Computed values

Task: estimate the GGA-PBE result for SnCdN2 [#160].
Answer: volume per atom 16.7 Å^3/atom

Task: estimate the DFT-LDA result for PbBr2 [#156].
Answer: volume per atom 32.7 Å^3/atom
In experiments on PbBr2 (Pnma), the volume is 30.32 Å³/atom (diffraction).

Task: estimate the GGA-PBE result for Cs2NaFeF6 [Fm-3m].
Answer: volume per atom 17.5 Å^3/atom
Experimentally, it has a volume of 16.68 Å³/atom (diffraction).

Task: estimate the MACE-MPA-0 (machine-learned potential) result for Co2NiAl [P-6m2].
Answer: volume per atom 11.6 Å^3/atom

Q: What does DFT-LDA give for orthorhombic SnS [#62]?
A: The volume per atom is 23.0 Å^3/atom.
Experimentally, it has a volume of 24.19 Å³/atom (diffraction).

Task: estimate the rev-vdW-DF2 result for CdNiO4 [#38].
Answer: volume per atom 10.7 Å^3/atom

Task: estimate the GGA-PBEsol result for TiN [P63/mmc] (-2% uniaxial strain along [11-20]).
Answer: volume per atom 9.5 Å^3/atom
Experimentally, unstrained TiN (Fm-3m) has a volume of 9.49 Å³/atom (diffraction).

Task: estimate the PBE+D3(BJ) result for ReW3S8 [#25].
Answer: volume per atom 17.3 Å^3/atom

Q: What does rev-vdW-DF2 give for GeMgSeTe [P-6m2]?
A: The volume per atom is 34.1 Å^3/atom.

Task: estimate the GGA-PBE result for ordered SrZrSe1.5Te1.5 [#38].
Answer: volume per atom 32.5 Å^3/atom

Q: What does PET-OMat-S (machine-learned potential) give for SnCs4S4 [#215] ((001) plane strained biaxially by +3.6%)?
A: The volume per atom is 42.3 Å^3/atom.

Q: What does GGA-PBEsol give for ordered ZnS0.5Se0.5 [#31] ((010) plane strained biaxially by +1.6%)?
A: The volume per atom is 21.1 Å^3/atom.

Task: estimate the r²SCAN result for BiAgBa [#194] (pressure: 1.5 GPa).
Answer: volume per atom 32.2 Å^3/atom
As measured, BiAgBa (P63/mmc) at ambient pressure has a volume of 32.17 Å³/atom (293 K, diffraction).

Q: What does MACE-MPA-0 (machine-learned potential) give for ordered TiPtGe0.5Si0.5 [#31]?
A: The volume per atom is 15.4 Å^3/atom.

Task: estimate the rigid-ion Morse (force field) result for TiSrO3 [#74] (uniaxially strained by -0.5% along [100]) (remark: doubtful).
Answer: volume per atom 12.0 Å^3/atom
In the lab, unstrained TiSrO3 (Pm-3m) shows a volume of 11.91 Å³/atom (diffraction).

Q: What does r²SCAN give for Zr2TiMoN4 [I-4m2] (+2% biaxial strain in the (001) plane)?
A: The volume per atom is 11.3 Å^3/atom.

Task: estimate the GGA-PBE result for Ba2CoS2Br2 [I4/mmm] (spins ferromagnetic).
Answer: volume per atom 27.9 Å^3/atom

Q: What does GGA-PBE give for GeTiSe4 [#65]?
A: The volume per atom is 23.7 Å^3/atom.

Q: What does PET-MAD-S 1.6 (machine-learned potential) give for 4H-Ag?
A: The volume per atom is 17.5 Å^3/atom.
Experiment gives it a volume of 18.04 Å³/atom (diffraction).

Task: estimate the RPBE result for CuCo [#187] (uniaxially strained by +1% along [11-20]).
Answer: volume per atom 11.9 Å^3/atom

Q: What does GGA-PBEsol give for CdZnO2 [P3m1] (at 10 GPa)?
A: The volume per atom is 12.9 Å^3/atom.

Q: What does GGA-PBEsol give for NaCl-type NaH?
A: The volume per atom is 13.8 Å^3/atom.
Experiment gives it a volume of 14.53 Å³/atom (diffraction).

Task: estimate the Stillinger-Weber (force field) result for Cd4Zn2Se3Te3 [Cm] (-3.6% uniaxial strain along [010]).
Answer: volume per atom 28.4 Å^3/atom

Task: estimate the GGA-PBE result for hcp Fe [#194].
Answer: volume per atom 10.2 Å^3/atom
Experimentally, Fe (Im-3m) has a volume of 11.64 Å³/atom (10 K, diffraction).

Q: What does GGA-PBEsol give for PbAs2O6 [#162] (pressure: 10 GPa)?
A: The volume per atom is 11.8 Å^3/atom.

Q: What does GGA-PBE give for SnC [#186]?
A: The volume per atom is 16.7 Å^3/atom.

Q: What does DFT-LDA give for ordered MgTe0.25Se0.75 [#160] ((0001) plane strained biaxially by -2%)?
A: The volume per atom is 26.9 Å^3/atom.

Task: estimate the MACE-MPA-0 (machine-learned potential) result for Ni3IrSi4 [#146].
Answer: volume per atom 11.9 Å^3/atom

Task: estimate the PET-OMat-S (machine-learned potential) result for MnSeTe [#14].
Answer: volume per atom 19.0 Å^3/atom

Task: estimate the LDA+SOC result for CdI2-type SnSe2 ((0001) plane strained biaxially by +2%).
Answer: volume per atom 24.9 Å^3/atom
In the lab, unstrained SnSe2 (P-3m1) shows a volume of 25.74 Å³/atom (diffraction).

Q: What does PET-OMat-S (machine-learned potential) give for GeSi2 [#156]?
A: The volume per atom is 21.4 Å^3/atom.

Task: estimate the PET-OMat-S (machine-learned potential) result for Sn3LiO4 [#65] (pressure: 20 GPa).
Answer: volume per atom 12.3 Å^3/atom